* Ge2Si (Fm-3m): MACE-MPA-0 (machine-learned potential) (remark: without LO-TO splitting) highest zone-center phonon frequency 170 cm-1
* LiCdSb (P63mc): DFT (r2SCAN) mean electron effective mass 0.05 m_e
* hexagonal TaIrNi (P63/mmc, hexagonal): PET-OMat-S (machine-learned potential) lowest optical phonon at the zone centre (negative if imaginary) 66.64 cm⁻¹
* tetragonal LuCoIrGe2 (I-4m2, tetragonal): hybrid DFT (HSE06) formation energy -0.6 eV/atom
* tetragonal ordered GaAs0.5P0.25Sb0.25 (I-4, tetragonal): DFT-PBEsol Vickers hardness (empirical estimate) 6.262 GPa, longitudinal speed of sound in a polycrystal 4.866 km/s, transverse speed of sound in a polycrystal 2.831 km/s, elastic Debye temperature 327.3 K
* 2H-CuAlO2, -1.5% strain applied along the [1-100] axis: DFT-PBEsol calculated band gap 1.9 eV
* rhombohedral FeAuF6 (R-3, rhombohedral), under biaxial strain of -0.8% in the (10-10) plane: hybrid DFT (HSE06) net magnetic moment 0.4 μB/atom
* NaPSSe2 (Immm): r2SCAN+SOC formation energy -0.5 eV/atom
* orthorhombic Ga2O3 (Pbcn, orthorhombic): DFT (r2SCAN) formation energy -2.0 eV/atom; vs experiment: Ga2O3 (β, monoclinic, C2/m): formation enthalpy -1089.1 kJ/mol
* Sr2Au (Cmce), on the lattice of Ba2Au: hybrid DFT (HSE06) density of states within about 0.2 eV of the Fermi level 0.730 states/eV per atom
* trigonal Y2O2Se (P-3m1, trigonal): DD-RSH-CAM calculated smallest direct gap 3.883 eV
* tetragonal Mg3PtPd2 (P4/mmm, tetragonal): hybrid DFT (HSE06) formation energy -0.9 eV/atom
* rhombohedral Co2NiSn4 (R-3m, rhombohedral), keeping the Co2AgSn4 lattice: DFT (r2SCAN) density of states within about 0.2 eV of the Fermi level 0.673 states/eV per atom
* cubic Zr6InZn (Pm-3, cubic): rSCAN volume 22 Å³/atom
* rhombohedral WTe2 (R3m, rhombohedral), +3% biaxial strain in (0001), no Poisson relaxation: TASK calculated band gap 0.7 eV; vs experiment: WTe2 (1T' monolayer, Pmn21): band gap 0.06 eV (monolayer, film, doped, ARPES)
* monoclinic CrIr3 (P2/m, monoclinic): hybrid DFT (HSE06) (remark: not the ground state) calculated band gap 0.0 eV